{"formula": "double perovskite barium magnesium tungstate", "sg": "No. 225", "xc": "r²SCAN", "a-axis lattice thermal conductivity at 300 K (r2SCAN, phonon BTE) [W/(m K)]": 7.58, "lattice thermal conductivity along the b axis at 300 K (BTE, r2SCAN) [W/(m K)]": 7.58, "c-axis phonon thermal conductivity κph at T = 300 K (Boltzmann transport equation, r²SCAN meta-GGA) [W/(m K)]": 7.58, "r2SCAN BTE mean free path Λ50 at 50% thermal conductivity accumulation at 300 K [nm]": 38.9, "isotropic average of the lattice thermal conductivity tensor at 300 K without isotopic disorder (phonon Boltzmann equation, r2SCAN meta-GGA) [W/(m K)]": 7.65, "Γ_4ph/Γ_total of heat-carrying phonons at 300 K (r2SCAN, BTE) [%]": 6.0}
{"formula": "CaTiN2", "sg": "No. 166", "xc": "r²SCAN", "V/N [Å3/atom]": 12, "experiment": "CaTiN2 (Pmmn): volume = 13.41 Å³/atom (293 K, diffraction)"}
{"formula": "AgZn2InPo4", "sg": "No. 82", "xc": "r²SCAN", "V/N [Å3/atom]": 34}
{"formula": "Li3Zn2SbO6", "sg": "No. 12", "xc": "HSE06", "high-frequency relative permittivity": 3.44, "lowest optical phonon frequency at Γ [cm⁻¹]": 95, "highest phonon frequency at Γ with the non-analytical term correction [cm⁻¹]": 698}
{"formula": "titanium monosilicide (100) surface", "sg": "No. 225", "xc": "r²SCAN", "surface energy [J/m2]": 1.0}
{"formula": "SrMg3GeN4", "sg": "No. 8", "xc": "at 0 K, r²SCAN", "max. clamped EO coefficient rij [pm/V]": 4.80, "n³r^S/ε in the optimum orientation (ε ∥ applied field) [pm/V]": 3.78, "highest clamped EO figure of merit n³r [pm/V]": 56.2}
{"formula": "Zn5Te4S", "sg": "No. 82", "xc": "HSE06", "calculated bandgap [eV]": 2.3}
{"formula": "BaGa", "sg": "No. 166", "xc": "r²SCAN+rVV10, from the Fermi surface", "mean free-carrier plasma frequency ωpl [eV]": 1.55}